MgO6Zn5 (P-4m2), under uniaxial strain of +0.75% in the [100] direction by PBE0@PBE => computed minimum direct band gap 3.378 eV
Cu3Se2TaTe2 (Cmm2) by GGA-PBEsol => computed minimum direct band gap 1.607 eV
SnSiN2O (Cc) by GGA-PBE => computed minimum direct band gap 2.583 eV
P2S3 (diphosphorus trisulfide) (P21/c) by HSE06@PBE => computed minimum direct band gap 2.340 eV
GaInS2 (P-6m2) by GGA-PBEsol => computed minimum direct band gap 0.927 eV
C3Si (P3m1) by WC => computed minimum direct band gap 3.498 eV
AgAlS2 (silver aluminum sulfide) (P3m1), +2% [1-100] uniaxial strain, lateral dimensions fixed by GW (G0W0 from PBE) => computed minimum direct band gap 2.872 eV; vs lab value: unstrained AgAlS2 (I-42d): band gap 3.19 eV (single crystal, 300 K, thermoreflectance)
CdTe2Zn (R3m) by PBE0@PBE => computed minimum direct band gap 2.254 eV
Ge7S2Se6Sn (Pm) by rev-vdW-DF2 => computed minimum direct band gap 0.846 eV
MoS2 (molybdenum disulfide), freestanding sheet, uniaxial Δa/a0 = +3%, with a the shortest lattice vector by HSE => computed minimum direct band gap 2.141 eV
LiTaO3 (lithium tantalate) (R-3c) by PBE0@PBE => computed minimum direct band gap 5.869 eV; vs lab value: LiTaO3 (R3c): smallest direct gap 4.9 eV (298 K)
AlGaN2 (P3m1), under uniaxial strain of +2% in the [0001] direction by PBE0 => computed minimum direct band gap 4.732 eV
O8SiSnZn4 (F-43m), +1.2% shear deformation between [110] and [001] by HSEsol => computed minimum direct band gap 3.215 eV
K2NaAlF6 (dipotassium sodium hexafluoroaluminate) (Fm-3m) by PBE0@PBE => computed minimum direct band gap 10.31 eV
fluorite zirconia by PBE0@PBE => computed minimum direct band gap 6.417 eV; vs lab value: ZrO2 (monoclinic, P21/c): smallest direct gap 5.3 eV (electron energy loss spectroscopy)
HfPtS4 (P2/m), (100) biaxial strain, ε = +0.8% by GW (G0W0 from LDA) (remark: doubtful: the step to a band edge, which was taken from another method's bands, may not hold here) => computed minimum direct band gap 1.423 eV
MoS2Se2W (P-6m2), under uniaxial strain of +0.5% in the [1-100] direction by GLLB-SC => computed minimum direct band gap 0.713 eV; vs lab value: MoS2Se2W (alloy, P63/mmc): optical gap 1.74 eV (nanostructure, UV-Vis absorbance)
As2BaZn2 (Pnma), under uniaxial strain of +3% in the [100] direction by r2SCANh => computed minimum direct band gap 1.011 eV
Y2Se2Te, sheet by GGA-PBEsol => computed minimum direct band gap 1.527 eV
AsNbO6Pb2 (Amm2) by GGA-PBE => computed minimum direct band gap 1.968 eV
PbSSeZn (R3m), at the lattice parameters of PbCdSSe by LDA => computed minimum direct band gap 1.155 eV
beta-quartz silica, under uniaxial strain of +2% in the [0001] direction by HSE06@PBE => computed minimum direct band gap 7.623 eV; vs lab value: unstrained SiO2 (P42/mnm): optical gap 8.75 eV (single crystal, 290 K, optical absorption threshold)
InN4ScY2 (C2/m) by r2SCAN0 => computed minimum direct band gap 3.424 eV
CdF4Zn (Cmmm), under uniaxial strain of -1% in the [100] direction by GGA-PBEsol => computed minimum direct band gap 2.848 eV